First-principles data

IrRhAl6 (space group P-6m2); PET-OMAD-S (machine-learned potential); lowest optical phonon at the zone centre (negative if imaginary): 103.3 cm⁻¹
GeSiO4 (space group P1), P1 order with 25% unlike pairs; GGA-PBE; volume: 16.3 Å³ per atom
cubic CdS (space group F-43m); GW (G₀W₀@LDA); calculated smallest direct gap: 2.007 eV; vs observed: band gap = 2.42 eV (sphalerite, 298 K)
Heusler MnNi2Si; GGA-PBEsol (remark: without LO-TO splitting); highest zone-center phonon: 291 cm⁻¹
ScGaAl2N4 (scandium gallium aluminum nitride) (space group P3m1), +0.75% biaxial strain in the (0001) plane; GW (G₀W₀@PBEsol); calculated smallest direct gap: 4.432 eV
KSrNbTaO6 (space group F-43m); revTPSS; density of states within about 0.2 eV of the Fermi level: 0.170 states/eV per atom
rocksalt HfN (space group Fm-3m); DFT-LDA; elastic constant C44: 131.2 GPa; Poisson's ratio (Hill average): 0.255; longitudinal speed of sound in a polycrystal: 6.189 km/s; transverse speed of sound in a polycrystal: 3.550 km/s; elastic Debye temperature: 525.7 K; vs observed: C44 = 150 GPa (rock salt), Poisson's ratio = 0.25 (cubic), Debye temperature = 421 K (calorimetric)
Ga3Al3As5Sb (space group P3m1), -3% biaxial strain in the (10-10) plane; GGA-PBE; calculated band gap: 0.00 eV
CoFeN2 (space group P-4m2); GGA-PBEsol; lattice constant a: 2.957 Å; lattice constant c: 4.209 Å; density: 6.442 g/cm³; mean distance to the nearest neighbour: 1.807 Å; shortest distance from Fe to its first shell of neighbours: 1.800 Å; longest distance from Fe to its first shell of neighbours: 1.800 Å
2H-SiC (space group P63mc), -2.25% uniaxial strain along [11-20], other dimensions held; rev-vdW-DF2; electron effective mass: 0.35 electron masses; vs observed: unstrained SiC (phase not stated): electron mass = 0.6 m_e (mean value)
MgHgS2 (space group R3m); vdW-DF-cx; bulk modulus: 57 GPa
FeB (iron boride) (space group I41/amd); GGA-PBE; density of states within about 0.2 eV of the Fermi level: 0.678 states/eV per atom; spin polarisation near the Fermi level: -70.11 %; largest spin moment on one atom: 1.416 μB; vs observed: FeB (Pnma): ordered moment = 1.1 μB (for Fe, 4 K, magnetisation)